DFT results

SnSiO4 in C2221, uniaxial strain ε = +0.8% along [100] by revPBE+D3(BJ) => calculated band gap E_g 3.1 eV
CdHgSeTe in P3m1, under biaxial strain of -1% in the (0001) plane by PBE+D3(BJ) => energy difference ΔE with respect to the unstrained lattice 1.430 meV/atom, average in-plane stress (tensile positive) -0.706 GPa
TaTe2, atomically thin sheet by PET-OMAD-S (machine-learned potential) => in-plane ⟨Y_2D⟩ 47.71 N/m
In5Sc3N8 in P-42m by SevenNet-l3i5 (machine-learned potential) (remark: without LO-TO splitting) => highest phonon wavenumber at q = 0 (without LO–TO splitting) 591 cm^-1
Mg2ZnO3 in P-3m1, uniaxial strain ε = +1% along [0001] by revPBE+D3(BJ) => CBM effective mass 0.31 m₀
NiCu2 in Fm-3m by DFT (PBE) (remark: without LO-TO splitting) => highest phonon wavenumber at q = 0 (without LO–TO splitting) 255 cm^-1
TiSi in P4/nmm by DFT (r2SCAN) => density 4.193 g/cm3, nearest-neighbor distance averaged over all atoms 2.691 Å, lattice constant a 2.720 Å, length of lattice vector c 8.130 Å, Si-site bond length averaged over the 12 nearest neighbours 2.750 Å [observed: TiSi (Pnma): density 4.21 g/cm³ (X-ray)]
TiTa2W3 in P2/m, under biaxial strain of +2.4% in the (100) plane, other dimensions fixed by optB88-vdW => density of states within about 0.2 eV of the Fermi energy 1.070 states/eV per atom, energy difference ΔE with respect to the unstrained lattice 30.13 meV/atom, average in-plane stress (tensile positive) 11.21 GPa
MgZn4O5 in R3m, under biaxial strain of +1% in the (0001) plane, other dimensions fixed by DFT (PBEsol) => CBM effective mass 0.17 m₀
ScTiBiAlO6 in R3, +1.6% biaxial strain in the (0001) plane, other dimensions held by CHGNet 0.3.0 (machine-learned potential) => energy difference ΔE with respect to the unstrained lattice 5.447 meV/atom, average in-plane stress (tensile positive) 4.459 GPa
InGaSSe, atomically thin sheet by DFT (PBEsol) => calculated band gap E_g 1.3 eV
AlTaTe4 in P-6m2 by PBE+rVV10L => density of states within about 0.4 eV of the Fermi energy 0.666 states/eV per atom
Ga3Al2P4As in Cm, uniaxial strain ε = +3% along [001] by GLLB-SC (remark: doubtful) => CBM effective mass 0.37 m₀
Sn3S2Se4 in R3 by GW (G0W0 from PBE) => calculated band gap E_g 1.1 eV
Cu2CoNi in I-4m2 by revPBE => density of states within about 0.2 eV of the Fermi energy 1.214 states/eV per atom, average electron speed at the Fermi level 2.205 10⁵ m/s, electron spin polarization in an energy window around E_F -71.92 %, largest local spin magnetic moment μ_spin 1.586 μ_B
proustite (Ag3AsS3), uniaxial [0001] strain of +3%, laterally clamped by HSE06@PBE => calculated smallest direct gap 2.457 eV [observed: unstrained Ag3AsS3 (R3c): smallest direct gap 2.17 eV (optical absorption)]
CaMgMn2Bi4 in Pmm2, under 4 GPa by DFT (PBEsol) => net magnetization 0.0 Bohr magnetons per atom
HfNbTi2O8 in P422 by DFT (PBEsol) (remark: doubtful) => density of states within about 0.4 eV of the Fermi energy 0.320 states/eV per atom, electron spin polarization in an energy window around E_F 63.81 %
SiGe in P3m1, under biaxial strain of +1.6% in the (0001) plane by PBEsol0 => calculated band gap E_g 1.4 eV [observed: Si0.5Ge0.5 (alloy, amorphous): optical gap 1.43 eV (film, hydrogenated a-Si,Ge:H, about 50 at.% Ge, magnetron sputtered, Tauc plot)]
SrCa3Mn2O8 in P4mm by PBE+U => net magnetization 0.0 Bohr magnetons per atom
Cr2MoO9 in P4/mmm, under 2.5 GPa by DFT (PBEsol) (remark: doubtful) => density of states within about 0.4 eV of the Fermi energy 0.474 states/eV per atom
GdLaO3 in P3m1 by DFT (LDA) => mean atomic volume 15 Å^3/atom
Ti2CO2 in I-4m2, at 6 GPa by DFT (PBEsol) => lowest zone-center optical phonon frequency (negative if imaginary) 142.7 cm^-1
ReO3-type WO3, under biaxial strain of -1% in the (001) plane by AM05 => mean atomic volume 14 Å^3/atom [observed: unstrained WO3 (P21/c): volume 13.24 Å³/atom (diffraction)]